DFT (PBE) run on C1 Ge1 Si2 (Cm, #8) finished: a = 11.51 Å, lattice constant b = 3.443 Å, unit-cell parameter c = 6.249 Å, ρ = 3.828 g/cm^3, mean nearest-neighbour distance = 2.042 Å, conventional unit-cell parameter β = 99.53 deg
DFT (PBEsol) run on cubic zirconium mononitride finished: a = 4.551 Å, ρ = 7.413 g/cm^3, mean nearest-neighbour distance = 2.276 Å, mean separation ⟨d⟩ between nitrogen and its 6 closest neighbors = 2.276 Å; vs observed: a = 4.56 Å (NaCl type), density = 7.32 g/cm³ (fcc)
DFT (r2SCAN) run on Ge1 Si3 Sn1 (R3m, #160), In atom occupying a Sn lattice site (site 2 of 2), substitution level 1/6 finished: a = 4.021 Å, unit-cell parameter c = 49.95 Å, average bond length at the dopant site (4 nearest neighbors) = 2.548 Å, relative change in mean atomic volume = -0.267 %
DFT (r2SCAN) run on Au1 Cs1 O1 (I4/mmm, #139), F atom occupying an O lattice site, 8.33% F substitution finished: a = 10.29 Å, unit-cell parameter c = 6.185 Å, average bond length at the dopant site (2 nearest neighbors) = 2.719 Å, relative change in mean atomic volume = 1.014 %
DFT (PBEsol) run on Ge3 N8 Si3 (P6̄, #174), C atom occupying a N lattice site (next to 3 Si), substitution level 1/16 finished: a = 7.929 Å, unit-cell parameter c = 3.002 Å, average bond length at the dopant site (3 nearest neighbors) = 1.826 Å, relative change in mean atomic volume = 1.504 %
DFT (PBEsol) run on calcium fluoride (Fm3̄m, #225) finished: a = 5.420 Å; vs observed: a = 5.46 Å (host lattice for dilute Eu2+ doping)
DFT (PBE) run on Mo5 Nb2 Ti1 (Cm, #8), Ta atom occupying a Mo lattice site (next to 8 Mo, 5 Nb and 1 Ti), doped with 20% tantalum, biaxially strained by -2.4% in the ordered crystal's own (001) plane finished: a = 9.361 Å, lattice constant b = 4.409 Å, unit-cell parameter c = 6.572 Å, average bond length at the dopant site (14 nearest neighbors) = 2.949 Å, relative change in mean atomic volume = 1.604 %
DFT (PBEsol) run on Mn2Fe3 (Fmmm) finished: a = 2.759 Å, lattice constant b = 3.908 Å, unit-cell parameter c = 19.87 Å, ρ = 8.602 g/cm^3, mean nearest-neighbour distance = 2.392 Å, minimum interatomic distance = 2.392 Å
DFT (PBEsol) run on Al1 As2 In2 Sb1 (P3m1, #156), Sn atom occupying a Sb lattice site, at a (0001) biaxial strain of -1.6% (ordered structure's axes), site fraction 1/4 finished: a = 4.240 Å, unit-cell parameter c = 10.77 Å, average bond length at the dopant site (4 nearest neighbors) = 2.742 Å, relative change in mean atomic volume = 0.683 %
DFT (PBEsol) run on MnB2 (P6/mmm) finished: a = 2.987 Å, unit-cell parameter c = 2.884 Å; vs observed: a = 3.007, c = 3.037 Å (AlB2 type)
DFT (PBE) run on Ge1 Si1 W1 (I4mm, #107) finished: a = 3.287 Å, unit-cell parameter c = 8.082 Å
DFT (PBEsol) run on Fe1 O3 Sb1 (R3c, #161), Pb atom occupying a Sb lattice site, substitution level 1/6 finished: a = 5.488 Å, unit-cell parameter c = 13.85 Å, average bond length at the dopant site (3 nearest neighbors) = 2.509 Å, relative change in mean atomic volume = -0.949 %
DFT (r2SCAN) run on Ge1 Hf1 O8 Si2 (I4̄m2, #119) finished: a = 6.335 Å, unit-cell parameter c = 5.998 Å, ρ = 6.005 g/cm^3, mean nearest-neighbour distance = 1.690 Å, mean separation ⟨d⟩ between silicon and its 4 closest neighbors = 1.627 Å
PBE+D3(BJ) run on antimony tribromide (C2/m, #12) finished: a = 6.981 Å, lattice constant b = 12.10 Å, unit-cell parameter c = 6.812 Å, ρ = 4.431 g/cm^3, mean nearest-neighbour distance = 2.824 Å, conventional unit-cell parameter β = 109.7 deg; vs observed: SbBr3 (phase not stated): density = 4.35 g/cm³ (298 K)
DFT (PBEsol) run on zinc(II) sulfide (I4̄m2, #119), at a (001) biaxial strain of -1% finished: a = 3.751 Å, unit-cell parameter c = 5.423 Å
DFT (r2SCAN) run on Cd3 Mg1 Se4 (R3̄m, #166) finished: a = 3.985 Å, unit-cell parameter c = 39.08 Å
DFT (r2SCAN) run on Ge5 Si1 (P3m1, #156), P atom occupying a Si lattice site (site 2 of 2), substitution level 1/6 finished: a = 3.974 Å, unit-cell parameter c = 19.60 Å, average bond length at the dopant site (4 nearest neighbors) = 2.432 Å, relative change in mean atomic volume = 0.253 %
rev-vdW-DF2 run on CdI2-type manganese diiodide (remark: not the ground state) finished: a = 4.101 Å, unit-cell parameter c = 6.775 Å, ρ = 5.196 g/cm^3, mean nearest-neighbour distance = 2.890 Å, average layer-to-layer distance = 6.775 Å; vs observed: a = 4.17, c = 6.83 Å (CdI2 type (C6)), density = 5.04 g/cm³ (hexagonal, 298 K)
PBE+D3(BJ) run on Mo4Se7Te (P3m1) finished: a = 3.305 Å, unit-cell parameter c = 25.69 Å
DFT (PBE) run on HfWN2 (P-6m2), Pb substituting for Hf, 1 in 9 finished: a = 2.952 Å, unit-cell parameter c = 5.991 Å, average bond length at the dopant site (6 nearest neighbors) = 2.525 Å, relative change in mean atomic volume = 1.856 %
DFT (PBE) run on Ag1 As4 Co1 (P2₁/c, #14) finished: a = 6.041 Å, lattice constant b = 5.995 Å, unit-cell parameter c = 5.990 Å, ρ = 7.143 g/cm^3, mean nearest-neighbour distance = 2.401 Å, conventional unit-cell parameter β = 90.27 deg
DFT (PBEsol) run on C6 Nb1 Ta5 (C2/m, #12) finished: a = 10.42 Å, lattice constant b = 3.146 Å, unit-cell parameter c = 8.869 Å, ρ = 13.50 g/cm^3, mean nearest-neighbour distance = 2.212 Å, conventional unit-cell parameter β = 115.1 deg
PBE+D3(BJ) run on As2 Br2 Sc1 V1 (Pm, #6) finished: a = 6.099 Å, lattice constant b = 3.552 Å, unit-cell parameter c = 6.312 Å, ρ = 4.926 g/cm^3, mean nearest-neighbour distance = 2.507 Å, conventional unit-cell parameter β = 90.58 deg
DFT (PBEsol) run on TaMoN2 (P-3m1), Sn substituting for Mo, 1 in 9 finished: a = 2.889 Å, unit-cell parameter c = 5.766 Å, average bond length at the dopant site (6 nearest neighbors) = 2.285 Å, relative change in mean atomic volume = 2.028 %
DFT (PBEsol) run on K2GeF6 (P-3m1) finished: a = 5.624 Å, unit-cell parameter c = 4.645 Å, ρ = 3.456 g/cm^3, mean nearest-neighbour distance = 2.045 Å, minimum interatomic distance = 1.818 Å; vs observed: a = 5.62, c = 4.65 Å (Debye-Scherrer X-ray powder diffraction), density = 3.32 g/cm³
DFT (PBEsol) run on Hf2V2GeSi (P4mm), Zr substituting for V, 1 in 8 finished: a = 3.667 Å, unit-cell parameter c = 7.227 Å, average bond length at the dopant site (8 nearest neighbors) = 2.670 Å, relative change in mean atomic volume = 2.519 %
DFT (r2SCAN) run on AlB2-type yttrium diboride, C atom occupying a B lattice site, 12.5% C substitution finished: a = 3.237 Å, unit-cell parameter c = 3.883 Å, average bond length at the dopant site (3 nearest neighbors) = 1.845 Å, relative change in mean atomic volume = -3.354 %
DFT (PBEsol) run on C2 Si1 Ti1 (P3m1, #156), Nb atom occupying a Ti lattice site (site 2 of 3), substitution level 1/9 finished: a = 3.177 Å, unit-cell parameter c = 15.98 Å, average bond length at the dopant site (4 nearest neighbors) = 2.023 Å, relative change in mean atomic volume = 0.633 %
DFT (PBEsol) run on ScCu3In2O6 (P-3m1) finished: a = 3.273 Å, unit-cell parameter c = 17.22 Å
DFT (PBE) run on NbSb2 (C2/m) finished: a = 10.35 Å, lattice constant b = 3.669 Å, unit-cell parameter c = 8.412 Å, conventional unit-cell parameter β = 120.1 deg; vs observed: a = 10.233, b = 3.63, c = 8.329 Å (powder X-ray diffraction, on the paper's own axes)
DFT (PBEsol) run on SmMn2Si2 (I4/mmm) finished: a = 3.878 Å, unit-cell parameter c = 10.40 Å; vs observed: a = 3.973, c = 10.503 Å (tetragonal ThCr2Si2-type, 300 K, powder XRD)
DFT (PBE) run on copper germanium selenide (Cm, #8), In atom occupying a Ge lattice site, substitution level 1/5 finished: a = 6.931 Å, lattice constant b = 11.97 Å, unit-cell parameter c = 4.011 Å, average bond length at the dopant site (4 nearest neighbors) = 2.638 Å, relative change in mean atomic volume = 1.114 %